Calculated properties

Calculations on zircon-type CaCrO4 with PBE yield an average volume per atom of 14.1 Å³ per atom. As measured, CaCrO4 (I41/amd) has a volume of 13.89 Å³/atom (diffraction).
Calculations on NaCrTe2 (P-3m1) with r2SCAN (remark: the magnetic order is undecided) yield a site magnetic moment (max.) of 3.22 Bohr magnetons, a magnetisation μ0M of 0.00 T and a magnetic energy difference ΔE = E_other − EFM (lowest-energy other order) of -0.6 meV per magnetic atom. In experiments on it, the saturation moment per atom is 0.65 μB (single crystal, in a saturating field, 2 K, SQUID magnetometry).
With r²SCAN+rVV10, we obtain for KSc2Se6 (Immm) an E_form of -1.29 eV per atom.
With r²SCAN+U, we obtain for NiFeF6 (R32) an average volume per atom of 11.7 Å³ per atom.
Calculations on Cs2MnAuF8 (P-1) with r²SCAN+U+rVV10 yield a net magnetic moment μ of 0.00 Bohr magnetons per atom.
With r²SCAN+U, we obtain for KPbVO4 (P-3m1) (no spin) an average volume per atom of 16.3 Å³ per atom.
With r²SCAN+rVV10, we obtain for RhTe6 (R-3) a density of 7.47 g/cc, a decomposition energy ΔEd (compound minus competing phases) of 49 meV/atom, an atomization energy per atom of 3.14 eV per atom and a DOS(EF) of 0.47 per eV per atom.
Calculations on Cu4Ni3O7 (P1) with r2SCAN yield a site magnetic moment (max.) of 1.52 Bohr magnetons and a magnetisation μ0M of 0.00 T.
Calculations on NiAs-type TiSb (P63/mmc) with r2SCAN yield an average volume per atom of 22.0 Å³ per atom. As measured, TiSb (P63/mmc) has a volume of 22.91 Å³/atom (diffraction).
Calculations on LiFeCl4 (Fdd2) (element: Fe) with r²SCAN+U+V (U and V by linear response) yield a r2SCAN+U+V band gap of 1.93 eV.
Calculations on Sc2CrRh5B2 (P4/mbm) with PBE yield a net magnetic moment μ of 0.00 Bohr magnetons per atom.
With r2SCAN, we obtain for Na4IrO5 (P-1) a density of 5.13 g/cc, a decomposition energy ΔEd (compound minus competing phases) of -41 meV/atom and an atomization energy per atom of 4.03 eV per atom.
Calculations on Ca2CuO2Cl2 (I4/mmm) (element: Cu) with PBEsol+U+V (U and V by linear response) yield a highest PBEsol+U+V on-site magnetic moment of 0.64 Bohr magnetons.
Calculations on Lu6Ni16Si7 (Fm-3m) with r2SCAN yield a net magnetic moment μ of 0.00 Bohr magnetons per atom.
With r2SCAN, we obtain for Li3MgNi4O8 (P-1) an average volume per atom of 8.5 Å³ per atom.
With r2SCAN, we obtain for CsPtF4 (P4/mmm) an E_form of -1.98 eV per atom.